DFT results

r²SCAN gives elpasolite (K₂NaAlF₆) (-1% (111) biaxial strain) a mean atomic volume of 13 Å3/atom. As measured, unstrained K2NaAlF6 (Fm-3m) has a volume of 13.36 Å³/atom (diffraction).